DFT results

| compound | symmetry | case | method | remark | result | lab value |
|---|---|---|---|---|---|---|
| Cd2ZnSeTe2 | I-4m2, tetragonal | neutral missing Zn atom, supercell size: 30 atoms | HSE06 hybrid DFT | - | calculated widest gap near the Fermi level 1.483 eV; calculated gap between filled and empty levels 0.000 eV | - |
| zirconium trisulfide (ZrS3) | P2_1/m, monoclinic | - | HSEsol | - | calculated widest gap near the Fermi level 1.891 eV; calculated gap between filled and empty levels 1.891 eV | optical gap 2.17 eV (monoclinic, single crystal, optical transmission) |
| wolframite-type magnesium molybdate | P2/c, monoclinic | - | MVS | - | calculated widest gap near the Fermi level 3.008 eV; calculated gap between filled and empty levels 3.008 eV | MgMoO4 (C2/m): optical gap 4.97 eV (the energy at which the edge's Urbach tails converge, from 100 to 500 K, by optical absorption, on a single crystal) |
| CsFeMo2O8 | P-3, trigonal | neutral Cu interstitial, supercell size: 36 atoms | r2SCAN meta-GGA | not the ground state | calculated widest gap near the Fermi level 1.585 eV; calculated gap between filled and empty levels 0.000 eV | - |
| CdIn2O4 | I41/amd | Si substituting for O, 1 in 16 | HSE06 hybrid DFT | doubtful: the moment doesn't fit the electron count, so bands are partly filled on this k-mesh | calculated widest gap near the Fermi level 1.221 eV; calculated gap between filled and empty levels 0.000 eV; net spin moment of the cell 1 μB; largest spin moment on one atom 0.230 μB | - |
| KNaPdS2 | Cmc2_1, orthorhombic | neutral missing Pd atom, supercell size: 50 atoms | r2SCAN meta-GGA | doubtful | calculated widest gap near the Fermi level 1.194 eV | - |
| HfSn4SSe9 | - | freestanding sheet | r2SCAN meta-GGA | - | calculated widest gap near the Fermi level 0.634 eV; calculated gap between filled and empty levels 0.634 eV | - |
| In3AlAs4 | Pm, monoclinic | neutral missing Al atom (site 1 of 2), supercell size: 32 atoms | HSE06 hybrid DFT | - | calculated widest gap near the Fermi level 0.656 eV; calculated gap between filled and empty levels 0.000 eV | - |
| MgCd5Se2Te4 | P3m1, trigonal | - | HISS | - | calculated widest gap near the Fermi level 1.633 eV; calculated gap between filled and empty levels 1.633 eV | - |
| Ge3Si | Pmma, orthorhombic | Ge-site As (site 1 of 3), substitution level 1/24 | HSE06 hybrid DFT | - | calculated widest gap near the Fermi level 0.513 eV; calculated gap between filled and empty levels 0.000 eV | - |
| germanium disulfide (GeS2) | I-42d, tetragonal | - | r2SCAN+rVV10 | - | calculated widest gap near the Fermi level 2.818 eV; calculated gap between filled and empty levels 2.818 eV | GeS2 (phase not stated): band gap 3.4 eV |
| Na2MnGeO4 | Pc | Fe substituting for Mn, 1 in 4 | HSE06 hybrid DFT | doubtful | calculated widest gap near the Fermi level 1.814 eV | - |
| Si2N2O | Cmc21 | Ru substituting for Si, 6.25% Ru | sX-LDA | - | calculated widest gap near the Fermi level 2.755 eV; calculated gap between filled and empty levels 2.755 eV | - |
| beta-aluminum titanate | - | Al-site Se, substitution level 1/12 | r2SCAN meta-GGA | - | calculated widest gap near the Fermi level 2.390 eV; calculated gap between filled and empty levels 0.000 eV | - |
| BeZnSe2 | Pna2_1, orthorhombic | - | evGW0@r2SCAN | - | calculated widest gap near the Fermi level 4.067 eV; calculated gap between filled and empty levels 4.067 eV | - |
| SnGeSeTe | Pm, monoclinic | - | r2SCAN meta-GGA | doubtful: the k-points may have missed a band edge, or a crossing of bands | calculated widest gap near the Fermi level 0.214 eV; calculated gap between filled and empty levels 0.214 eV | - |
| strontium stannate (SrSnO3) | Imma, orthorhombic | - | r2SCAN meta-GGA | - | calculated widest gap near the Fermi level 2.520 eV; calculated gap between filled and empty levels 2.520 eV | SrSnO3 (Pnma): band gap 3.9 eV (powder, 295 K, UV-Vis-NIR reflectance) |
| spinel cadmium chromium sulfide | - | - | HSEsol | - | calculated widest gap near the Fermi level 1.855 eV; calculated gap between filled and empty levels 1.855 eV; largest spin moment on one atom 3.138 μB | optical gap 1.57 eV (spinel, optical measurements), ordered moment 3 μB (normal cubic spinel, single crystal, for Cr, 2 K, SQUID magnetometry) |
| Rb4AuBr3 | Cmmm, orthorhombic | neutral Rb self-interstitial, supercell size: 32 atoms | HISS | - | calculated widest gap near the Fermi level 3.507 eV; calculated gap between filled and empty levels 0.207 eV; net spin moment of the cell 1 μB; largest spin moment on one atom 0.046 μB | - |
| RbScSe2O6 | P6_3mc, hexagonal | O-site Cl (4-fold site), substitution level 1/24 | HSE06 hybrid DFT | - | calculated widest gap near the Fermi level 2.075 eV; calculated gap between filled and empty levels 1.713 eV; net spin moment of the cell 1 μB | undoped RbScSe2O6 (P63mc): optical gap 4.9 eV (298 K, UV-vis diffuse reflectance) |
| Ag2CuVTe4 | P-42m, tetragonal | - | DSH | - | calculated widest gap near the Fermi level 1.326 eV; calculated gap between filled and empty levels 1.326 eV | - |
| Ga2AlNP2 | I-4m2 | - | r2SCAN+D3(BJ) | - | calculated widest gap near the Fermi level 1.065 eV; calculated gap between filled and empty levels 1.065 eV | - |
| digallium pentatelluride (Ga2Te5) | I4/m, tetragonal | Te-site Co (4-fold site), substitution level 1/20 | DFT (PBEsol) | doubtful | calculated widest gap near the Fermi level 0.330 eV | Ga2Te5 (I4/m): smallest direct gap 1.36 eV (film, optical absorption corrected for scattering) |
| potassium tetrafluorobromate (KBrF4) | I4/mcm, tetragonal | - | SCAN0 | - | calculated widest gap near the Fermi level 6.279 eV; calculated gap between filled and empty levels 6.279 eV | - |
| CaAgRhH6 | F-43m, cubic | - | HSE06 hybrid DFT | - | calculated widest gap near the Fermi level 3.348 eV; calculated gap between filled and empty levels 3.348 eV | - |
| K7NbAs4 | Pmn21 | neutral K vacancy (3-fold site), 24-atom cell | r2SCAN+D3(BJ) | - | calculated widest gap near the Fermi level 1.397 eV; calculated gap between filled and empty levels 0.071 eV | undoped K7NbAs4 (Pmn21): band gap 1.8 eV |
| γ-lithium thiophosphate | - | neutral P-on-S antisite defect (site 1 of 3), supercell size: 32 atoms | PBE0 | doubtful | calculated widest gap near the Fermi level 2.404 eV | - |
| M-type lutetium tantalate | C2/c, monoclinic | Ta-site Te, substitution level 1/4 | HSE06 hybrid DFT | - | calculated widest gap near the Fermi level 2.238 eV; calculated gap between filled and empty levels 1.341 eV; net spin moment of the cell 1 μB; largest spin moment on one atom 0.185 μB | - |
| La2Y2Sc2O9 | Cm | - | HISS | - | calculated widest gap near the Fermi level 6.193 eV; calculated gap between filled and empty levels 6.193 eV | - |
| In5P3S3 | Pm, monoclinic | - | r2SCANh | - | calculated widest gap near the Fermi level 1.742 eV; calculated gap between filled and empty levels 1.742 eV | - |
| YScAs2O8 | I-4m2 | - | DFT-LDA | - | calculated widest gap near the Fermi level 3.872 eV; calculated gap between filled and empty levels 3.872 eV | - |
| LiH3NI | P21 | - | r2SCAN+D3(BJ) | - | calculated widest gap near the Fermi level 4.778 eV; calculated gap between filled and empty levels 4.778 eV | - |